Simulation summary

MS-PBEl predicts that HfVSe₂Te₂ in No. 8 (remark: doubtful: it includes the strain energy of another functional's geometry) has an E_f of -0.8 eV/atom.
DFT (PBEsol) predicts that Ba4SSe3 in R-3m (remark: without LO-TO splitting) has a highest-frequency Γ mode without LO–TO splitting of 210 cm-1.
DFT (r2SCAN) predicts that CaPb₃Ge₂O₈ in No. 5 (+1% uniaxial strain along [010]) has a volume of 15 Å³ per atom.
CAM-B3LYP gives CsVAs₂O₇ in No. 5 a calculated electronic band gap of 6.9 eV.
hybrid DFT (HSE06) gives TaPd in No. 123 a frequency of the lowest Γ-point optical mode (negative values denote imaginary frequencies) of 124.4 cm-1.
vdW-DF3-opt2 predicts that Ca₃ZnO₄ in No. 38 has an electron effective mass of 0.40 mₑ.
DFT (r2SCAN) gives Ti₂Fe₇ in No. 69 (remark: doubtful) a net magnetic moment μ of 1.5 μB/atom.
rSCAN gives PbGe₂Br₆ in No. 12 an electron effective mass of 0.42 mₑ.
OFR2 gives Si₅Se₆ in No. 12 a density of states N(E) averaged over approximately E_F ± 0.4 eV of 0.349 states/eV per atom.
DFT (r2SCAN) gives HfTa2CrC4 in C2/m a Ta-site bond length averaged over the 6 nearest neighbours of 2.218 angstrom.
hybrid DFT (HSE06) predicts that Ga₃B₃As₄Sb₂ in No. 156 has a volume of 20 Å³ per atom.
hybrid DFT (HSE06) predicts that C5FeSe5 in C2/c has a calculated electronic band gap of 2.3 eV.
hybrid DFT (HSE06) predicts that Na4BaAs2 in R-3m (+1% biaxial strain in the (10-10) plane) has an electron effective mass of 0.12 mₑ.
DFT (PBEsol) predicts that SiC in No. 156 (+1% uniaxial strain along [1-100]) has a volume of 10 Å³ per atom. Experiment gives unstrained SiC (R3m) a volume of 10.33 Å³/atom (diffraction).
hybrid DFT (HSE06) predicts that Sr₆Al₂O in No. 225 (on the lattice of Sr6In2O) has a density of states N(E) averaged over approximately E_F ± 0.2 eV of 1.031 states/eV per atom.
DFT (r2SCAN) predicts that Zr₄Cu₄Si₃Ge in No. 6 (on the lattice of Zr4Ir4Si3Ge) has a density of states N(E) averaged over approximately E_F ± 0.4 eV of 0.430 states/eV per atom.
HSE06+BSE gives K₂TlPO₄ in No. 44 a binding energy E_bind of the lowest momentum-direct exciton of 0.951 eV, a lowest bright exciton energy of 4.107 eV and a 589 nm refractive index with excitonic contributions included of 1.937.
vdW-DF3-opt2 gives PdGe in Cmcm (on the lattice of PdSb) a density of states N(E) averaged over approximately E_F ± 0.2 eV of 0.699 states/eV per atom and an avg. Fermi velocity v_F of 5.705 10⁵ m/s.
evGW0@r²SCAN predicts that Zn5SeTe4 in I-4 has a calculated minimum direct band gap of 2.475 eV and a median photon energy of the optical transitions of 5.735 eV.
SevenNet-0 (machine-learned potential) gives Cs2MnF4 in I4/mmm a second-order elastic constant C44 of 12.14 GPa, a Hill-averaged Poisson ratio of 0.284, a v_L (polycrystal) of 3.311 km/s, a S-wave velocity of the polycrystalline material of 1.817 km/s and a θ_D from the mean sound velocity of 218.9 K.
TASK gives ordered PbS₀.₂₅Se₀.₇₅ in No. 12 (remark: doubtful) an electron effective mass of 0.19 mₑ.
DFT (PBEsol) predicts that UAsSe in No. 139 (remark: without LO-TO splitting) has a highest-frequency Γ mode without LO–TO splitting of 202 cm-1.
DFT (r2SCAN) gives ordered Cd₀.₂₅Hg₀.₇₅Te in No. 121 (-1% biaxial strain in the (100) plane) a volume of 35 Å³ per atom.
hybrid DFT (HSE06) gives Ba₅SrLa₂Zn₈ in No. 139 a calculated electronic band gap of 0.0 eV.